Calculated properties

Zr<sub>2</sub>Ni<sub>2</sub>Au(100) (space group #127), 10.4 Å film
functional: HSE12s
calculated E<sub>gap</sub>: 0.00 eV

IrAuSn<sub>4</sub>(101) (space group #123), 15.0 Å film
functional: HSE06
calculated E<sub>gap</sub>: 0.00 eV

cristobalite-type germanium dioxide(100) (space group #92), 12.5 Å film
functional: sX-LDA
calculated E<sub>gap</sub>: 4.98 eV
measured: bulk GeO2 (rutile, P42/mnm): band gap 4.68 eV (10 K, optical absorption)

LaPt2SnP (space group P4/nmm), (110) surface, 8.9 Å film
functional: HSE06
calculated E<sub>gap</sub>: 0.00 eV

BaMg2S3 (space group Immm)
functional: RS-DDH
calculated E<sub>gap</sub>: 3.46 eV

FeNiRh<sub>4</sub>S<sub>8</sub> (space group #216)
functional: PBEsol+DMFT
calculated E<sub>gap</sub>: 0.00 eV

InGa<sub>4</sub>P<sub>5</sub>(11-20) (space group #160), 5.9 Å film
functional: HSE06
calculated E<sub>gap</sub>: 1.04 eV

Ti<sub>2</sub>TaW<sub>2</sub>Mo<sub>4</sub>(100) (space group #12), 6.4 Å film
functional: r2SCAN
calculated E<sub>gap</sub>: 0.00 eV